* Sc2NbSbO8 (Cmmm), lattice fixed to that of Sc2BiSbO8: PBEsol CBM effective mass 0.68 m₀
* PbZn6S7 (R3m): BEEF-vdW CBM effective mass 1.06 m₀
* Lu4AsTe3 (Cmmm): r²SCAN cell volume per atom 26.5 Å³/atom
* Fe2AlB2 (Cmmm), +0.8% biaxial strain in the (001) plane: r²SCAN density of electronic states g(E) within roughly 0.2 eV on either side of the Fermi level 0.182 states/eV per atom, spin polarization P close to the Fermi level 29.27 %, maximum local spin moment 1.569 μ_B [experimental value: unstrained Fe2AlB2 (orthorhombic Fe2AlB2 type, Cmmm): ordered moment 1.4 μB (for Fe, neutron powder diffraction)]
* infinite-layer SrCuO2 (P4/mmm), 2 GPa: LDA density of electronic states g(E) within roughly 0.2 eV on either side of the Fermi level 0.180 states/eV per atom, mean magnitude of the group velocity on the Fermi surface 6.697 10⁵ m/s
* anatase-type zirconia: LDA theoretical direct band gap 4.153 eV [experimental value: ZrO2 (monoclinic, P21/c): smallest direct gap 5.3 eV (electron energy loss spectroscopy)]
* Mg3Cd2HgTe6 (Cm), -1.5% uniaxial strain along [100]: r²SCAN directionally averaged hole effective mass (harmonic mean) 0.326 m₀, strain energy 0.960 meV/atom, uniaxial stress (tension positive) -0.565 GPa
* Co2Pt2Ni3 (Cm): SevenNet-l3i5 (machine-learned potential) wavenumber of the lowest-lying optical phonon at the Brillouin zone centre (negative if imaginary) 90.43 1/cm
* V7Ge (Pm-3): PBEsol wavenumber of the lowest-lying optical phonon at the Brillouin zone centre (negative if imaginary) 147.8 1/cm
* Zr2NbSi2 (P4/mbm): PBEsol+DMFT theoretical band gap 0.00 eV
* Hg4SSe2Te (P2/m): PBEsol ΔEf -0.06 eV/atom
* PdS2Br6 (P-1), lattice fixed to that of PdSe2Br6: r²SCAN+D3(BJ) mean nearest-neighbour distance 2.280 angstrom, average nearest-neighbor distance at the 3-coordinate S site 2.246 angstrom
* CaY3Al8 (R3m): HSE06 theoretical band gap 0.00 eV
* ThCr2Ge2 (I4/mmm), at 5 GPa: PBEsol theoretical band gap 0.00 eV
* In8AlGaAs10 (Cm), -1% uniaxial strain along [010]: PBEsol strain energy 0.594 meV/atom, uniaxial stress (tension positive) -0.660 GPa
* Mn4Co8ZnIn3 (Pm-3m), +1% equibiaxial strain in (110): PET-OMat-S (machine-learned potential) strain energy 2.090 meV/atom, average of the two in-plane principal stresses (tension taken as positive) 2.568 GPa